Simulation summary

GGA-PBEsol gives interstitial fluorine (Fᵢ) in AlY₃N [Pm-3m] an interstitial fluorine binding energy of 3.81 eV, a change in cell volume induced by one extra fluorine atom of 5.2 Å^3 and a change in total magnetic moment of the cell on adding one F atom of 0.00 μ_B.
PET-OMat, by classical dynamics predicts that Heusler AlNbCo₂ (element: Co, temperature: 1400, vacancies: 2) (remark: an upper limit) has a log10 Co self-diffusivity (or upper limit) in MD simulations with a universal machine-learned force field at T = 1400 K and 2% Co-site vacancy concentration of -8.38 cm²/s.
r2SCAN+rVV10 gives the (21-31) face of Sn₃SrCs₄Se₉ [R3] a specific surface energy of 0.42 J/m2.
r2SCAN+rVV10 predicts that Ga₅Ti₂Zr [P4/mbm] has a mean atomic volume of 16.2 Å3/atom.
When Ga2BaSiS6 (alloy, R3) is measured, the band gap is 3.75 eV. When Ga2BaSiS6 (trigonal, R3) is measured, the band gap is 3.75 eV and the density is 3.622 g/cm³ (calculated from lattice parameters, X-ray). HSE06 predicts that Ga₂BaSiS₆ [P1] has a calculated direct band gap of 4.03 eV, a calculated band gap including spin-orbit coupling of 3.89 eV, a volumetric mass density of 3.52 g/cm^3 and an energy above the lowest-energy combination of other phases of 5 meV/atom.
r²SCAN gives Gd3ScMo6O24 [P1] an E_f of -2.67 eV per atom.
r²SCAN gives Mn3Ge5Br16 [C2/m] a mean atomic volume of 29.9 Å3/atom.
HSE06 gives Au₂HgGeTe₃S [Cm] a calculated direct band gap of 0.59 eV and a calculated band gap including spin-orbit coupling of 0.47 eV.
r²SCAN predicts that Fe₄NbTi₅ [P4/mmm] has a volumetric mass density of 6.75 g/cm^3, an energy above the lowest-energy combination of other phases of 22 meV/atom, an E_coh of 5.01 eV per atom and a D(EF) of 0.35 per eV per atom.
r²SCAN gives Cu₂Hf [I4/mmm] a B0 of 149 GPa.
r2SCAN+rVV10 gives Ni₂Te₄I [C2/m] (remark: the magnetic order is undecided) a largest atomic magnetic moment of 0.59 μ_B, a Js of 0.05 T, a Fermi-level spin polarization magnitude of 43 % and an energy gain of the FM state over the most stable alternative spin configuration of 0.0 meV per magnetic atom.
r²SCAN predicts that PdMg₂Sc₂ [I4/mmm] has an E_f of -0.39 eV per atom.